First-principles data

B19 PtV (Pmma, no. 51), (0 0 1) surface, slab thickness = 4.7 Å by BEEF-vdW → density of electronic states g(E) within roughly 0.2 eV on either side of the Fermi level 1.414 states/eV per atom
PdTiSi (Pnma, no. 62), Zn substituting for Pd, substitution level 1/16 by DFT (r2SCAN) → lattice parameter along the a axis 6.329 Å, b-axis lattice constant 3.771 Å, c lattice constant 7.385 Å, average distance from the impurity site to the 12 nearest atoms 2.745 Å, change in cell volume per atom -0.052 %
Eu$_{2}$CN$_{2}$Cl$_{2}$ (C2/m, no. 12), (1 0 0) surface, slab thickness = 14.2 Å by DFT (r2SCAN) → electron affinity χ 1.29 eV
MnAg$_{2}$GeS$_{4}$ (I-4, no. 82), neutral Mn monovacancy, 32-atom cell, chemical potentials of the pure elements by PET-OMat-S (machine-learned potential) → formation enthalpy 2.12 eV
Al4AsSb3 (I-42m) by TASK → calculated largest energy gap near the Fermi level 2.014 eV, calculated occupied-unoccupied gap 2.014 eV
magnesium orthogermanate (Mg$_{2}$GeO$_{4}$) (Fd-3m, no. 227), Be substituting for Mg, substitution level 1/8 by DFT (r2SCAN) → energy of substitution 1.59 eV
SnCu$_{2}$Te$_{3}$ (Imm2, no. 44), (0 1 0) surface, slab thickness = 19.3 Å by DFT (r2SCAN) → work function Φ 4.56 eV
SnAg$_{3}$Se$_{4}$ (I-42m, no. 121), Cd substituting for Ag (site 2 of 2), substitution level 1/12 by N12 → density of electronic states g(E) within roughly 0.4 eV on either side of the Fermi level 0.485 states/eV per atom
IrB, (100) film, about 8 Å thick, with Rh for the outermost Ir by hybrid DFT (HSE06) → calculated E$_{gap}$ 0.00 eV
NiHf$_{2}$Ge$_{2}$ (C2/m, no. 12), (0 1 0) surface, slab thickness = 7.8 Å by hybrid DFT (HSE06) → calculated E$_{gap}$ 0.00 eV
CuAg$_{2}$ (P-3m1, no. 164), Cd substituting for Ag (site 1 of 3), substitution level 1/24 by DFT (r2SCAN) → lattice parameter along the a axis 2.838 Å, c lattice constant 20.08 Å, average distance from the impurity site to the 12 nearest atoms 2.888 Å, change in cell volume per atom 0.493 %
ZrVCN (R-3m, no. 166), (11-20) surface, slab thickness = 4.6 Å by DFT (r2SCAN) → calculated E$_{gap}$ 0.00 eV
Mg2GeSe4 (I-42m) by DFT (r2SCAN) (remark: doubtful) → harmonic average of the effective mass of holes over crystal directions 1.375 m_e
zircon-type hafnium silicate by hybrid DFT (HSE06) → harmonic average of the effective mass of holes over crystal directions 2.280 m_e
Mo$_{5}$V$_{3}$ (Im-3m, no. 229), neutral vanadium monovacancy, Mo-rich limit, 32-atom supercell by PET-OMAD-S (machine-learned potential) → formation enthalpy 3.40 eV
ordered Ge$_{0.75}$Si$_{0.25}$ (P2$_{1}$/m, no. 11), (1 0 0) surface, 13.7 Å thick hydrogen-passivated film by DFT (LDA) (remark: doubtful: it includes the strain energy of another functional's geometry) → surface energy γ relative to the bulk crystal and gas-phase H$_{2}$ 0.282 J m⁻²
SnZrSr$_{2}$O$_{6}$ (P2$_{1}$/c, no. 14), (0 1 0) surface, slab thickness = 5.8 Å by DFT (PBEsol) → specific surface energy 1.15 J m⁻²
ordered InTe$_{0.25}$Se$_{0.5}$S$_{0.25}$ (P2/m, no. 10) by PET-MAD-S 1.6+D3(BJ) (machine-learned potential) → volume per atom 30.1 Å3/atom
W2S3Se (Imm2), Br substituting for S (site 3 of 3), 1 in 12 by HSE06+D3(BJ) → calculated largest energy gap near the Fermi level 0.795 eV, calculated occupied-unoccupied gap 0.000 eV
lanthanum niobate (LaNbO$_{4}$) (I4$_{1}$/a, no. 88) by r²SCAN0 → calculated largest energy gap near the Fermi level 6.879 eV, calculated occupied-unoccupied gap 6.879 eV; vs observed: LaNbO4 (C2/c): optical gap = 4.35 eV (from a fit that allows for excitons, at an unstated temperature, by diffuse reflectance, on a powder)
RhMg$_{2}$Ca (Cmcm, no. 63), neutral Ca monovacancy, calculated in a cell of 32 atoms by rev-vdW-DF2 → density of electronic states g(E) within roughly 0.4 eV on either side of the Fermi level 0.477 states/eV per atom
Zn2SeTe (I-42d) by Stillinger-Weber (force field) → Hill-averaged shear modulus G$_{H}$ 31.97 GPa, Young's modulus E in the Hill approximation 83.94 GPa, elastic tensor component C$_{11}$ 106.5 GPa, elastic tensor component C$_{12}$ 56.67 GPa, elastic tensor component C$_{13}$ 59.15 GPa, elastic tensor component C$_{33}$ 109.4 GPa
wolframite-type magnesium molybdate (P2/c, no. 13) by DD-r²SCANH → calculated largest energy gap near the Fermi level 4.933 eV, calculated occupied-unoccupied gap 4.933 eV; vs observed: MgMoO4 (C2/m): optical gap = 4.97 eV (the energy at which the edge's Urbach tails converge, from 100 to 500 K, by optical absorption, on a single crystal)
zirconium disulfide (ZrS$_{2}$), Cl substituting for S in a sheet, substitution level 1/24 by DFT (PBEsol) (remark: doubtful) → work function Φ 5.22 eV
HgZnS2 (Pna21), (010) surface, 7.9 Å film by EV93 → IP 5.64 eV
SnPt$_{8}$ (I4/mmm, no. 139) by DFT (PBEsol) → bulk modulus K 262 GPa
AlFe$_{5}$ (C2/m, no. 12), Pt substituting for Fe (next to 8 Fe), substitution level 1/20 by MACE-MPA-0 (machine-learned potential) → energy of substitution -0.09 eV
CuPdBa$_{2}$P$_{2}$ (P-6m2, no. 187), (11-20) surface, slab thickness = 8.3 Å by hybrid DFT (HSE06) (remark: doubtful: it includes the strain energy of another functional's geometry) → specific surface energy 0.76 J m⁻²
CuGeNO (Pmc21), (010) surface, 6.7 Å film by hybrid DFT (HSE06) → calculated E$_{gap}$ 2.24 eV
H2Cu3O2F4 (P21/c), S substituting for O, 1 in 8 by hybrid DFT (HSE06) (remark: not the ground state; doubtful) → calculated largest energy gap near the Fermi level 3.437 eV, calculated occupied-unoccupied gap 3.437 eV, net μ$_{spin}$ per cell 10 μ_B, largest atomic spin magnetic moment 0.801 μ_B
Ti$_{3}$Si (Cmcm, no. 63) by r²SCAN+SOC → density of electronic states g(E) within roughly 0.4 eV on either side of the Fermi level 0.910 states/eV per atom
SbAlTe$_{3}$ (P2$_{1}$/m, no. 11) by EV93 → calculated minimum vertical band gap 0.190 eV